First-principles data

formula; symmetry; theory; bulk modulus [GPa]; measured
cubic AcN; Fm-3m; DFT-r2SCAN; 112; -
orthorhombic TaCoSi; Pnma; DFT-r2SCAN; 253; -
HgAl2GeAs4; I-42m; r²SCAN+rVV10; 72; -
monoclinic LiLa2AuO6; P21/c; DFT-r2SCAN; 104; -
orthorhombic NaZnAlS3; Pmn21; DFT-r2SCAN; 48; -
trigonal CuZn2Te2I; P3m1; DFT-r2SCAN; 46; -
rhombohedral TlAlO2; R32; r²SCAN+rVV10; 85; -
monoclinic Mn2GeSi; P21; DFT-r2SCAN; 142; -
SrCuAsH; P4/nmm; r²SCAN+rVV10; 53; -
monoclinic Nb2Tc2C3; C2/m; DFT-PBEsol; 249; -
tetragonal K3CuO2; P41212; r²SCAN+U; 34; -
tetragonal HfZrAl6; I4/mmm; DFT-r2SCAN; 112; -
NiS; Pm-3m; DFT-r2SCAN; 103; NiS (NiAs type, P63/mmc): bulk modulus 156 GPa (isothermal, powder XRD)
orthorhombic Tl2SiTe4; Pnma; r²SCAN+rVV10; 24; -
orthorhombic MgBeTi2V2O8; Cmc21; r²SCAN+U; 181; -
tetragonal Mn4FeAs4; I4/m; DFT-r2SCAN; 54; -
monoclinic SrMoO4; P21/c; r²SCAN+U; 74; SrMoO4 (I41/a): bulk modulus 73 GPa (from elastic constants compiled in Landolt-Börnstein)
hexagonal GdAu3O6; P63/mmc; DFT-r2SCAN; 124; -
CsRbNi2Cr3O12; P213; r²SCAN+U; 56; -
cubic perovskite NdAlO3; -; DFT-r2SCAN; 220; -
triclinic Ba2RuC18H18Cl6; P-1; r²SCAN+rVV10; 46; -
rhombohedral LaFeF6; R-3; r²SCAN+U; 89; -
monoclinic Sr3In4Ga2As6; P2/m; DFT-r2SCAN; 50; -
triclinic Sn4Si2Se3S5; P1; r²SCAN+rVV10; 24; -
monoclinic MgAl4HfN6; Cm; DFT-r2SCAN; 181; -
tetragonal FeNb11O12; I4/mmm; r²SCAN+U; 245; -
orthorhombic CsTaB2O6; Pmn21; DFT-r2SCAN; 91; -
trigonal Fe3GaAsTe3; P-3m1; DFT-r2SCAN; 31; -
orthorhombic Sm3Ni6Sb5; Pmmn; r²SCAN+rVV10; 108; -
monoclinic VO2F; Cc; DFT-r2SCAN; 32; -
cubic SrPd3O4; Pm-3n; DFT-r2SCAN; 174; -
tetragonal OsO2Br2; I4/mmm; r²SCAN+rVV10; 69; -